Lattice constant c, by material and method

tetragonal BaO2: calculated: PBE0 6.855 Å; DFT (PBE) 6.923 Å; r2SCAN meta-GGA 6.858 Å; r2SCANh 6.842 Å; DFT (PBEsol) 6.752 Å; HSE06 hybrid DFT 6.857 Å; DFT-LDA 6.64 Å; RPBE 7.133 Å | lab: 6.841 Å (CaC2 type); 6.851 Å (tetragonal CaC2 type, 298 K); 6.83 Å
TlCuS (P4/nmm): calculated: r2SCAN+rVV10 8.252 Å | lab: 8.123 Å (X-ray diffraction)
h-YInO3: calculated: PBE0 12.25 Å; DFT (PBE) 12.36 Å; r2SCAN+rVV10 12.25 Å; DFT-LDA 12.11 Å; HSEsol 12.15 Å; r2SCAN meta-GGA 12.27 Å; HSE06 hybrid DFT 12.24 Å; DFT (PBEsol) 12.22 Å | lab: 12.256 Å (powder X-ray diffraction); 12.249 Å (diffraction)
MgLa2Ni2 (P4/mbm): calculated: DFT (PBEsol) 3.862 Å; DFT (PBE) 3.932 Å | lab: 3.926 Å (Mo2FeB2 type); 3.944 Å (X-ray diffraction)
AlB2-type NbB2: calculated: r2SCAN meta-GGA 3.323 Å; BEEF-vdW 3.329 Å; DFT (PBE) 3.324 Å; SCAN 3.333 Å; HSE06 hybrid DFT 3.289 Å; DFT (PBEsol) 3.288 Å; r2SCAN+D3 3.305 Å; PBE0 3.284 Å | lab: 3.3 Å (hexagonal); 3.3 Å (ε, AlB2 type); 3.265 Å (AlB2-type hexagonal, powder XRD); 3.318 Å (AlB2 type)
BeSO4 (I-4): calculated: SCAN 6.901 Å; PBE0 6.914 Å; HSE06 hybrid DFT 6.915 Å; r2SCAN meta-GGA 6.911 Å; DFT-LDA 6.864 Å; DFT (PBEsol) 6.929 Å; DFT (PBE) 6.976 Å; revPBE 7.029 Å | lab: 6.9 Å (diffraction); 6.894 Å (tetragonal)
Tl5Te3 (I4/mcm): calculated: r2SCAN meta-GGA 12.76 Å; DFT (PBEsol) 12.71 Å | lab: 12.61 Å (tetragonal); 12.598 Å (X-ray diffraction)
B11 TiAu (P4/nmm): calculated: DFT-LDA 5.942 Å; r2SCAN+rVV10 6.06 Å; DFT (PBEsol) 6.011 Å; BEEF-vdW 6.203 Å; PBE0 6.176 Å; optB86b-vdW 6.054 Å; HSE06 hybrid DFT 6.178 Å; r2SCAN meta-GGA 6.09 Å | lab: 6.028 Å
RbMo3Se3 (P63/m): calculated: r2SCAN meta-GGA 4.495 Å | lab: 4.49 Å; 4.487 Å (hexagonal quasi-1D chain structure, X-ray diffraction); 4.491 Å (Tl2Mo6Se6 type, single crystal, X-ray diffraction); 4.48 Å
U2SbN2 (I4/mmm): calculated: DFT (PBEsol) 12.1 Å | lab: 12.319 Å (diffraction)
CeMo2CSi2 (P4/mmm): calculated: r2SCAN meta-GGA 5.335 Å; DFT (PBEsol) 5.297 Å | lab: 5.376 Å (tetragonal CeCr2Si2C-type)
2H-MoS2: calculated: r2SCAN+rVV10 12.44 Å; PBE+D3(BJ) 12.08 Å; rev-vdW-DF2 12.33 Å; r2SCAN+D3(BJ) 12.34 Å; rVV10 12.42 Å | lab: 12.294 Å (β (hP6))